First-principles data

Q: What does HSE06@PBE give for a 2D sheet of BiSbGa2Te6 (space group No. 6) (1L)?
A: The calculated lowest direct band-gap energy E_dir is 0.886 eV.

Task: estimate the r²SCAN+D3(BJ) result for Nb2W2S5TeSe2 (space group No. 6).
Answer: mean atomic volume 20.4 Å3/atom

Experiment gives SnO2 (rutile, P42/mnm) an ionisation energy of 8.5 eV.
Q: What does r²SCAN+rVV10 give for the (001) rutile tin dioxide surface (9.7 Å thick)?
A: The valence band maximum below the vacuum level is 6.87 eV.

Q: What does SevenNet-l3i5 (machine-learned potential) give for SrGaAl2As (space group No. 156) (remark: without LO-TO splitting)?
A: The highest-frequency Γ mode without LO–TO splitting is 277 cm^-1.

Q: What does r2SCAN meta-GGA give for the (010) ordered Hf0.5Zr0.5Se2 surface (space group No. 11) (4.0 Å thick)?
A: The mean distance to the closest neighbouring atom is 2.533 angstrom, the height difference between the highest and lowest nuclei in the film is 3.651 angstrom and the minimum interatomic distance is 2.472 angstrom.

Q: What does PET-OMat-S (machine-learned potential) give for a neutral As-on-Ga antisite in zinc blende gallium arsenide (space group No. 216) (supercell size: 32 atoms, chemical potential limit: As-rich)?
A: The E_f is 1.23 eV.

Task: estimate the DFT (PBEsol) result for In2AlGaAs3Sb (space group No. 25).
Answer: mean atomic volume 26.8 Å3/atom

Experimentally, Ga0.75Al0.25As (alloy, F-43m) has a band gap of 1.81 eV (film, 300 K, direct, reflectivity).
Q: What does DFT (PBEsol) give for the (11-20) ordered Ga0.75Al0.25As surface (space group No. 160) (4.0 Å thick)?
A: The calculated energy band gap is 1.59 eV.

Task: estimate the r²SCAN+rVV10 result for a 2D sheet of 6H-cadmium iodide (space group No. 164) (1L).
Answer: conduction band minimum below the vacuum level 3.75 eV

Task: estimate the CHGNet 0.3.0 (machine-learned potential) result for ilmenite-type MgSnO3 (space group R-3).
Answer: mean atomic volume 11.8 Å3/atom

Q: What does PBE+D3(BJ) give for a 2D sheet of TaMoSe4 (space group No. 12) (3L)?
A: The work function Φ is 5.44 eV.

Q: What does DFT (PBE) give for a Si dopant on a B site (site 3 of 3) in AlBP2 (space group No. 156) (substitution level 1/9) (remark: doubtful)?
A: The net spin magnetization integrated over the cell is 0.365 μ_B and the highest spin magnetic moment among all atomic sites is 0.031 μ_B.

Task: estimate the DFT (PBEsol) result for the neutral vacancy in Ba (barium) (space group No. 229) (periodic cell with 32 atoms).
Answer: density of states N(E) averaged over approximately EF ± 0.4 eV 1.504 states/eV per atom

Q: What does revTPSS give for fcc titanium?
A: The density of states N(E) averaged over approximately EF ± 0.4 eV is 1.671 states/eV per atom.

Q: What does vdW-DF give for the (11-20) GaAlO3 surface (space group No. 161) (9.8 Å thick) (remark: doubtful: it includes the strain energy of another functional's geometry)?
A: The specific surface energy is 1.70 J/m^2.

Task: estimate the DFT (PBE) result for a Se dopant on a P site in Ga4PAs2Sb (space group No. 156) (substitution level 1/4).
Answer: calculated energy separation between the highest filled and lowest empty states 0.000 eV

Task: estimate the HSE06@PBE result for antifluorite K2PtCl6 (space group Fm-3m).
Answer: calculated largest Eg near the Fermi energy 3.195 eV and calculated energy separation between the highest filled and lowest empty states 3.195 eV

Q: What does r²SCAN+rVV10 give for the (010) surface of Ta2W2Mo (space group Cm) (6.7 Å film) (remark: doubtful: it includes the strain energy of another functional's geometry)?
A: The specific surface energy is 3.52 J/m^2.

Q: What does DFT (PBEsol) give for the (110) AuAgIn surface (space group No. 216) (6.8 Å thick)?
A: The specific surface energy is 0.81 J/m^2.

Task: estimate the rev-vdW-DF2 result for a Sc dopant on a W site in WTiSe4 (space group No. 187) (substitution level 1/4).
Answer: density of states N(E) averaged over approximately EF ± 0.4 eV 0.525 states/eV per atom

Q: What does r2SCAN meta-GGA give for the (010) CoCuSi2 surface (space group No. 26) (5.6 Å thick)?
A: The calculated energy band gap is 0.00 eV.

Task: estimate the WC result for the (110) surface of Sn2SiGe (space group Imm2) (4.1 Å film, hydrogen-capped).
Answer: valence band maximum below the vacuum level 5.63 eV

Task: estimate the DFT (PBEsol) result for In3AlGa2Zn3O12 (space group No. 8).
Answer: ΔH_mix relative to InGaZnO4 (R3m) and InAlZnO4 (R3m) -1.176 meV per atom

Q: What does DFT-LDA give for a sheet of NbSSe (space group R3m) (3 layers) (remark: doubtful)?
A: The work function Φ is 5.99 eV.